{"compound": "CrC6O6", "space_group": "Pnma, no. 62", "method": "LAK", "formation energy [eV per atom]": -0.74}
{"compound": "A15 Mo3Al", "space_group": "Pm-3n", "method": "r2SCAN-L", "lattice constant a [Å]": 4.958, "measured": "a = 4.95 Å (A15)"}
{"compound": "Mn2ZnAs2", "space_group": "P-3m1", "method": "revPBE+D3", "remark": "D3 may have made this false", "calculated band gap [eV]": 0.00}
{"compound": "Cr5B3", "space_group": "I4/mcm, no. 140", "method": "r2SCAN+rVV10", "volume [Å³ per atom]": 9.0, "measured": "volume = 9.18 Å³/atom (diffraction)"}
{"compound": "NaInTe2", "space_group": "I4/mcm, no. 140", "method": "HSEsol", "calculated band gap [eV]": 1.34}
{"compound": "rutile TiO2", "method": "r2SCAN+D3", "bulk modulus [GPa]": 240, "measured": "bulk modulus = 216 GPa (rutile, isothermal)"}
{"compound": "RhGa3", "space_group": "P4_2/mnm, no. 136", "method": "revTPSS", "volume [Å³ per atom]": 17.0, "measured": "RhGa3 (Cmc21): volume = 15.56 Å³/atom (diffraction)"}
{"compound": "Cs2CrO4", "space_group": "Pnma", "method": "PBE+D3", "calculated least direct gap [eV]": 3.13}
{"compound": "cementite (Fe3C)", "space_group": "Pnma", "method": "PBEsol, Reuss's bound at 300 K, on the crystal relaxed again in that", "bulk modulus [GPa]": 227, "measured": "bulk modulus = 168 GPa (cementite, powder, 298 K, XRD compression)"}
{"compound": "LiNiPO4", "space_group": "Pnma", "method": "PBE+D3", "remark": "D3 may have made this false", "highest phonon at Γ with LO-TO splitting [cm⁻¹]": 1122}
{"compound": "CaMgSi", "space_group": "Pnma, no. 62", "method": "HSE06+D3", "lattice constant a [Å]": 7.319, "lattice constant b [Å]": 4.362, "lattice constant c [Å]": 8.095, "measured": "a = 7.441, b = 4.41, c = 8.292 Å (100 K, diffraction, on the paper's own axes)"}
{"compound": "vaesite (NiS2)", "method": "optB86b-vdW", "isotropic shear modulus [GPa]": 49.8, "isotropic Young's modulus [GPa]": 129, "isotropic Poisson's ratio": 0.293, "elastic constant C11 [GPa]": 158, "elastic constant C12 [GPa]": 76.2, "elastic constant C13 [GPa]": 76.2}
{"compound": "sylvanite (AgAuTe4)", "method": "LAK", "lattice constant a [Å]": 9.273, "lattice constant b [Å]": 4.921, "lattice constant c [Å]": 10.402, "cell angle β [degrees]": 123.65, "measured": "b = 4.478 Å (X-ray structure refinement, on the paper's own axes)"}
{"compound": "Heusler Ni2HfGa", "method": "BLYP", "volume [Å³ per atom]": 14.7, "measured": "volume = 13.81 Å³/atom (diffraction)"}
{"compound": "TlPbI3", "space_group": "Cmcm", "method": "BEEF-vdW", "volume [Å³ per atom]": 45.6, "measured": "volume = 40.81 Å³/atom (diffraction)"}
{"compound": "CsBa2SnS4Cl", "space_group": "P2_1/c, no. 14", "method": "MS2", "volume [Å³ per atom]": 31.4, "measured": "volume = 30.44 Å³/atom (153 K, diffraction)"}
{"compound": "antifluorite Mg2Ge", "space_group": "Fm-3m, no. 225", "method": "r2SCAN+rVV10", "bulk modulus [GPa]": 57, "measured": "bulk modulus = 54.6 GPa (single crystal, from measured single-crystal elastic constants)"}
{"compound": "Tl2TeBr6", "space_group": "P4/mnc, no. 128", "method": "LAK", "calculated band gap [eV]": 2.29, "measured": "optical gap = 2.06 eV (optical)"}
{"compound": "RbAuCl4", "space_group": "C2/c, no. 15", "system": "geometry optimized at the r²SCAN+rVV10 level", "method": "G₀W₀@r2SCAN", "calculated least direct gap [eV]": 4.38}
{"compound": "rock-salt BaO", "method": "vdW-DF3-opt2", "remark": "without LO-TO splitting", "highest zone-center phonon frequency [cm⁻¹]": 103, "measured": "highest zone-centre phonon = 146 cm⁻¹ (infrared TO mode)"}
{"compound": "zinc-blende AlP", "space_group": "F-43m, no. 216", "method": "vdW-DF-cx", "remark": "without LO-TO splitting", "highest zone-center phonon frequency [cm⁻¹]": 434, "measured": "zone-centre TO phonon = 54.5 meV (zincblende)"}
{"compound": "epsilon-CoSi", "method": "PET-OMat (a learned potential that was trained on PBE), at its own relaxed structure and not DFT's", "volume [Å³ per atom]": 10.9}
{"compound": "LaPd2As2", "space_group": "I4/mmm, no. 139", "method": "hybrid DFT (HSE06)", "lattice constant a [Å]": 4.352, "lattice constant c [Å]": 10.249}
{"compound": "defect chalcopyrite CdGa2S4", "space_group": "I-4, no. 82", "method": "SCAN", "formation energy [eV per atom]": -0.81}
{"compound": "orthorhombic LaGaO3", "space_group": "Pnma, no. 62", "method": "HSE06+D3", "calculated band gap [eV]": 5.76, "measured": "band gap = 4.4 eV"}
{"compound": "Zr2Ga", "space_group": "I4/mcm, no. 140", "method": "r2SCAN+D3", "volume [Å³ per atom]": 20.0, "measured": "volume = 20.39 Å³/atom (diffraction)"}
{"compound": "Ca2N", "space_group": "R-3m, no. 166", "method": "HSE06+D3", "bulk modulus [GPa]": 41, "measured": "bulk modulus = 45 GPa (synchrotron powder XRD in a diamond-anvil cell at room temperature)"}
{"compound": "pyrochlore Nd2Zr2O7", "method": "vdW-DF3-opt2", "volume [Å³ per atom]": 13.9, "measured": "volume = 13.86 Å³/atom (diffraction)"}
{"compound": "ferroelectric NaNO2", "method": "r2SCAN0", "remark": "the highest of several in any direction", "LO phonon at Γ [cm⁻¹]": 1505}
{"compound": "UN", "space_group": "Fm-3m", "method": "DFT-PBEsol", "lattice constant a [Å]": 4.811, "measured": "a = 4.89 Å (rocksalt, 300 K)"}
{"compound": "alpha-PdSn2", "method": "AM05", "formation energy [eV per atom]": -0.43, "measured": "formation enthalpy = -150 kJ/mol, or -0.518 eV per atom (at 300 K, by direct drop calorimetry)"}
{"compound": "Fe2As", "space_group": "P4/nmm, no. 129", "method": "DFT (LDA)", "formation energy [eV per atom]": -0.07}